DFT results

BEEF-vdW run on orthorhombic copper germanium selenide (Imm2, orthorhombic) finished: volume per atom = 23.0 A^3/atom [experimental value: Cu2GeSe3 (Cc): volume = 21.48 Å³/atom (293 K, diffraction)]